First-principles data

PET-OMat-S (machine-learned potential) predicts that the chromium phosphide CrP2 in P6/mmm, no. 191 (remark: not the ground state) has a formation energy from the elements of 0.46 eV per atom.
r2SCAN gives SrBa3H6N2Se12 in P-6, no. 174 (at 4 GPa) a volume of 21.3 Å3/atom.
PBEsol predicts that the calcium magnesium fluoride CaMgF4 in P4/mmm, no. 123 has a calculated E_gap of 6.23 eV.
rSCAN predicts that Al2CS in P3m1, no. 156 has a hole conductivity effective mass (directional harmonic mean) of 0.551 mₑ.
In experiments on KCuZrS3 (Cmcm), the optical gap is 1.4 eV (at an unstated temperature, by diffuse reflectance, on a powder). B3LYP gives the potassium copper zirconium sulfide KCuZrS3 in Cmcm, no. 63 (+2% (100) biaxial strain) a calculated E_gap of 1.81 eV.
Measurements on SnBaO3 (Pm-3m) find a shear modulus of 99.9 GPa (ceramic, 298 K, 95% dense) and a Young's modulus of 244 GPa (powder, ultrasonic pulse-echo). LAK predicts that cubic SnBaO3 has a Voigt–Reuss–Hill shear modulus of 102.0 GPa, a Young's modulus (Voigt–Reuss–Hill average) of 251.6 GPa, an elastic modulus C11 of 280.8 GPa, an elastic modulus C12 of 95.49 GPa and an elastic modulus C44 of 108.7 GPa.
PBE predicts that the barium titanium molybdenum oxide Ba2TiMoO6 in P4/mmm, no. 123 (-0.5% (001) biaxial strain) has a volume of 13.1 Å3/atom.
WC predicts that LiAg2 intermetallic in Fd-3m, no. 227 has a mean density of states in a window of roughly ±0.2 eV centred on E_F of 0.323 states/eV per atom.
PBEsol+SOC predicts that tetragonal SiS2 in I-42d, no. 122 has a calculated min. direct gap of 3.224 eV.
PBEsol predicts that In3P2Sb in P3m1, no. 156 has a frequency of the lowest Γ-point optical mode (negative values denote imaginary frequencies) of 32.91 cm-1.
rev-vdW-DF2 gives MgPbO2 in Amm2 an average electron effective mass of 0.42 mₑ.
PET-OMat-S (machine-learned potential) gives Pb4ZnSe5 in I4/mmm (remark: without LO-TO splitting) a top zone-centre optical mode of 203 cm-1.
r²SCAN+rVV10 predicts that Sn2GeSi2 in Imm2, no. 44 has a calculated E_gap of 0.00 eV.
PBE predicts that the strontium hafnium ruthenium oxide Sr2HfRuO6 in P4/mmm, no. 123 ((100)-plane biaxial strain: -2.4%, cell clamped out of plane) has an average distance from each atom to its closest neighbor of 2.137 Å, a smallest first-neighbour distance of strontium of 2.792 Å and a longest center-to-vertex distance in the Sr coordination polyhedron of 2.861 Å.
SCAN predicts that Ga2AlP3 in P3m1 has a calculated E_gap of 1.88 eV.
As measured, ZrI4 (phase not stated) has a density of 4.793 g/cm³. PBE+D3(BJ) predicts that the zirconium iodide ZrI4 in C2/c, no. 15 has a lattice parameter a of 13.49 Å, a b of 8.262 Å, a c-axis lattice parameter of 7.047 Å, a mass density of 5.063 g/cm^3, an average distance from each atom to its closest neighbor of 2.780 Å and an angle β between the conventional lattice vectors a and c of 90.41 °.